Computed values

r²SCAN predicts that SmRhIn (space group P-62m) has an interband ε2 (3 eV) of 13 and an interband ε2 (5 eV) of 6.7.
r2SCAN+rVV10 predicts that FrCuUSe3 (space group Cmcm) has a band centre from the valence band top (filled shells, Se 4p) of -2.84 eV.
r²SCAN predicts that hexagonal Co$_3$Ru (space group P6$_3$/mmc, no. 194) has a mean interband ε2 from 800 to 2500 nm of 53.
r²SCAN gives orthorhombic MgZr$_5$Rh$_6$ (space group Immm, no. 71) a field gradient Vzz (Mg) of -0.31 ×10²¹ V/m², a field gradient's asymmetry (Mg) of 0.54, a quadrupole coupling size (Mg) of 1.47 MHz and a highest NQR line (Mg) of 0.419 MHz.
r²SCAN predicts that hexagonal Sc$_2$NS (space group P6$_3$/mmc, no. 194) has a mean Bader charge (Sc) of 1.72 e, a mean Bader charge (N) of -2.00 e and a mean Bader charge (S) of -1.44 e.
r²SCAN gives orthorhombic LaHfNi$_{10}$ (space group Pmmm, no. 47) a net moment of 0.3 μB per atom.
r²SCAN gives CaCoC (space group P21/c) an elastic constant (C11) of 121 GPa, an elastic constant (C12) of 74.7 GPa, an elastic constant (C13) of 87.6 GPa, an elastic constant (C22) of 169 GPa, an elastic constant (C23) of 118 GPa and an elastic constant (C33) of 200 GPa.
r²SCAN gives tetragonal BaYZn$_2$ (space group P4/mmm, no. 123) a states at the Fermi level of 0.69 per eV per atom.
r²SCAN gives orthorhombic RbHg(OCN)$_3$ (space group Pnma, no. 62) a distance to the next valence band of 0.00 eV.
r²SCAN gives hexagonal CaNi$_2$Al$_3$ (space group P6/mmm, no. 191) a reflectance (450 nm) of 46 %, a reflectance (550 nm) of 48 %, a reflectance (633 nm) of 59 % and a reflectance (650 nm) of 62 %.
r²SCAN gives orthorhombic Ni$_2$RhS$_4$ (space group Imma, no. 74) a Curie temperature of 79 K, a mean field temperature of 121 K, a Curie Weiss temperature of -124 K, a magnon bandwidth of 297 meV, a spin wave stiffness of 822 meV Å² and an exchange stiffness of 0.81 pJ/m.
r2SCAN+rVV10 gives RbInS2 (space group C2/c) a shear modulus of 11.5 GPa, a Young's modulus of 30.5 GPa, a Poisson ratio of 0.33, a density of 3.73 g/cm³, a hydrostatic bulk modulus of 29.5 GPa and a universal anisotropy index of 0.92.
r2SCAN+U predicts that Pb2CeCrO6 (space group #14) has an electrons per atom (filled shells, Pb 6s) of 1.8, a band centre from the valence band top (filled shells, Pb 6s) of -6.21 eV, an electrons per atom (filled shells, Pb 6p) of 0.9, a band centre from the valence band top (filled shells, Pb 6p) of -3.35 eV, an electrons per atom (filled shells, Ce 5d) of 1.5 and a band centre from the valence band top (filled shells, Ce 5d) of -4.04 eV.
r²SCAN gives tetragonal LaIr$_2$As$_2$ (space group P4/nmm, no. 129) a mean interband ε2 from 800 to 2500 nm of 23.
r2SCAN+rVV10 predicts that monoclinic SrSbAs (space group P2$_1$/m, no. 11) has a states at Fermi level with spin-orbit coupling of 0.28 per eV per atom.
r2SCAN+rVV10 predicts that monoclinic KBiCuBr$_6$ (space group C2, no. 5) has a nearest neighbours (Cu–Br) of 2.45 Å, a nearest neighbours (Bi–Br) of 2.77 Å and a nearest neighbours (K–Br) of 3.23 Å.
r2SCAN+rVV10 gives trigonal Sb$_2$S (space group P$\bar{3}$m1, no. 164) an interband ε2 (0.5 eV) of 27, an interband ε2 (0.75 eV) of 21, an interband ε2 (1 eV) of 16, an interband ε2 (1.25 eV) of 14, an interband ε2 (1.5 eV) of 13 and an interband ε2 (2 eV) of 27.
r²SCAN predicts that orthorhombic La$_3$AuGe$_3$ (space group Imm2, no. 44) has a states at Fermi level with spin-orbit coupling of 0.42 per eV per atom.
r²SCAN gives tetragonal TlInF$_3$ (space group I4/mmm, no. 139) a field gradient Vzz (Tl) of -2.10 ×10²¹ V/m², a field gradient's asymmetry (Tl) of 0.00, a field gradient Vzz (In) of -21.5 ×10²¹ V/m², a field gradient's asymmetry (In) of 0.00, a quadrupole coupling size (In) of 401 MHz and a highest NQR line (In) of 66.8 MHz.
r2SCAN+rVV10 predicts that monoclinic C$_{17}$H$_{17}$ClIN$_3$O (space group Cc, no. 9) has a nearest neighbours (C–H) of 1.08 Å, a nearest neighbours (N–N) of 1.32 Å, a nearest neighbours (C–N) of 1.35 Å, a nearest neighbours (C–C) of 1.37 Å, a nearest neighbours (C–O) of 1.37 Å and a nearest neighbours (C–Cl) of 1.74 Å.
r2SCAN+U predicts that monoclinic LaMn$_4$O(BO$_3$)$_3$ (space group Cm, no. 8) has a nearest neighbours (B–O) of 1.37 Å, a nearest neighbours (Mn–O) of 2.10 Å and a nearest neighbours (La–O) of 2.30 Å.
r2SCAN+rVV10 shifted to the HSE06 gap predicts that C16H14N4O2 (space group P-1) has a refractive index at 589 nm (at 33° from a) of 1.79, a refractive index at 589 nm (at 40° from c) of 2.12 and a refractive index at 589 nm (at 40° from b) of 2.38.
r2SCAN+U predicts that BaMn(AsO4)2 (space group C2/m) has a gap slope with pressure of 29.3 meV/GPa, a theoretical gap slope with log volume of -1.70 eV, a theoretical least direct gap slope with log volume of -1.55 eV, a log moment slope with log volume of 0.20 and a hydrostatic bulk modulus of 57.8 GPa.
r2SCAN+rVV10 gives monoclinic C$_5$H$_5$ClCuN$_2$O$_3$ (space group C2/c, no. 15) an electron density of states mass of 15 m_e, an effective density of conduction states at 300 K of 1.4e+21 per cm³, a distance to the next conduction band of its spin of 0.00 eV, a hole mass of 21 m_e, a hole density of states mass of 11 m_e and an effective density of valence states at 300 K of 9.1e+20 per cm³.
r2SCAN+rVV10 gives triclinic C$_{18}$H$_{10}$N$_2$O (space group P$\bar{1}$, no. 2) a mean Bader basin volume (C) of 10.4 Å³, a mean Bader basin volume (H) of 6.4 Å³, a mean Bader basin volume (O) of 13.3 Å³ and a mean Bader basin volume (N) of 22.5 Å³.
r²SCAN gives rhombohedral Sc$_8$Ge$_3$AsTe$_4$ (space group R$\bar{3}$m, no. 166) a field gradient Vzz (Ge) of 0.64 ×10²¹ V/m², a field gradient's asymmetry (Ge) of 0.38, a quadrupole coupling size (Ge) of 3.02 MHz, a highest NQR line (Ge) of 0.498 MHz, a field gradient Vzz (As) of 0.20 ×10²¹ V/m² and a field gradient's asymmetry (As) of 0.00.
r²SCAN predicts that YZr5 (space group Cm) has an interband ε2 (0.5 eV) of 68, an interband ε2 (0.75 eV) of 62, an interband ε2 (1 eV) of 43, an interband ε2 (1.25 eV) of 35, an interband ε2 (1.5 eV) of 32 and an interband ε2 (2 eV) of 28.
r²SCAN gives orthorhombic La$_2$B$_3$C$_2$ (space group Cmmm, no. 65) a colour CIELAB (L*) of 68, a colour CIELAB (a*) of 0.00, a colour CIELAB (b*) of -3 and a colour CIELAB (C*) of 3.
r²SCAN gives tetragonal Mg$_2$Pd$_9$Sb (space group P4/mmm, no. 123) a nearest neighbours (Mg–Pd) of 2.76 Å, a nearest neighbours (Pd–Pd) of 2.78 Å and a nearest neighbours (Pd–Sb) of 2.81 Å.
r²SCAN gives monoclinic LaY$_6$Al$_2$ (space group C2/m, no. 12) a states at the Fermi level per eV per atom of its element (La 5d) of 0.64, a states at the Fermi level per eV per atom of its element (La 4f) of 0.054, a states at the Fermi level per eV per atom of its element (Y 4d) of 0.48 and a states at the Fermi level per eV per atom of its element (Al 3p) of 0.28.
r²SCAN gives rhombohedral SrNb$_2$O$_3$(PO$_4$)$_2$ (space group R$\bar{3}$m, no. 166) a mean Bader charge (Sr) of 1.73 e, a mean Bader charge (Nb) of 2.98 e, a mean Bader charge (P) of 3.89 e and a mean Bader charge (O) of -1.41 e.
In experiments on TeO2 (P43212), the bulk modulus is 48.7 GPa (single crystal, resonant ultrasound down to 10 K). r2SCAN+rVV10 predicts that triclinic TeO$_2$ (space group P$\bar{1}$, no. 2) has a bulk modulus of 37 GPa.